Computed values

Cd₅HgS₃Te₃ in Pm / HSE06 / calculated band gap: 0.89 eV
ordered Ti₀.₅Zr₀.₅O₂(100) surface in P-42₁m, 4.8 Å film / vdW-DF-cx / calculated smallest direct gap: 3.577 eV [expt.: bulk Ti0.5Zr0.5O2 (alloy, Pbcn): band gap 3.65 eV (diffuse reflectance at room temperature)]